DFT results

Task: estimate the r2SCAN+SOC result for the (100) surface of La3Cu [Pnma] (7.0 Å film) (remark: doubtful: it includes the strain energy of another functional's geometry).
Answer: surface energy per unit area 0.9 J m⁻²

Q: What does PBEsol give for pyrite-type SiN2?
A: The unit-cell parameter a is 4.441 Å.
Measurements on it find a = 4.437 Å.

Q: What does LDA give for a nanosheet of orthorhombic MoWS4 [Cmm2, #35] (4 layers)?
A: The ionization energy is 5.6 eV.

Q: What does r2SCAN+D3(BJ) give for monoclinic ScSb3Se4TeS [Pm, #6]?
A: The formation enthalpy is -0.7 eV atom⁻¹.

Task: estimate the r2SCAN+D3(BJ) result for P substituting for S (P_S) (site 3 of 5) in triclinic Ti2Zr3S10 [P-1, #2] (1 in 20).
Answer: unit-cell parameter a 3.574 Å, unit-cell parameter b 6.757 Å, unit-cell parameter c 13.62 Å, mean dopant-site bond length (CN = 3) 2.575 Å and relative change in volume per atom -1.431 %

Task: estimate the HSE06 result for Bi substituting for Si (Bi_Si) (site 1 of 3) in breyite (calcium metasilicate) [P-1, #2] (1 in 6).
Answer: unit-cell parameter a 6.798 Å, unit-cell parameter b 6.814 Å, unit-cell parameter c 9.112 Å, mean dopant-site bond length (CN = 4) 2.093 Å and relative change in volume per atom 4.879 %

Task: estimate the PBEsol result for a neutral He interstitial in Pd7Ag [Fm-3m] (32-atom cell, Pd-rich).
Answer: ΔE_f 3.8 eV

Q: What does LDA give for Cl substituting for Te (site 1 of 2) in Sc6As2Te3Se [P-1] (1 in 9) (remark: doubtful: it includes the strain energy of another functional's geometry)?
A: The substitutional energy is -0.4 eV.